First-principles data

CsW3Se9 in P1, No. 1 was studied in r²SCAN+rVV10, where its heat of formation equals -0.55 eV per atom.
LuPd2CdSb2 in P-4m2 was studied in r2SCAN, where its average volume per atom equals 22.4 A^3/atom.
FeSi-type RhSn was studied in r2SCAN, where its average volume per atom equals 17.1 A^3/atom. Experimentally, it has a volume of 16.92 Å³/atom (diffraction).
Within HSE06, SrMg5SbAs3 in P3m1, No. 156 is found to have a computed band-gap energy of 1.42 eV.
ZnIn2ZrS5 in P3m1, No. 156 was studied in HSE06, where its computed band-gap energy equals 0.78 eV.
BaAg4Te3 in R-3m was studied in r²SCAN+rVV10, where its magnetic moment equals 0.00 Bohr magnetons per atom.
Within HSE06, on the structure from r²SCAN, NaB2AsO6 in P-31c, No. 163 is found to have a HSE06 electronic dielectric constant of 2.86.
spinel CdSc2Se4 was studied in r2SCAN, where its crystal density equals 4.80 g/cm3, its energy relative to competing phases equals -4 meV/atom and its cohesive energy of the solid equals 4.38 eV per atom.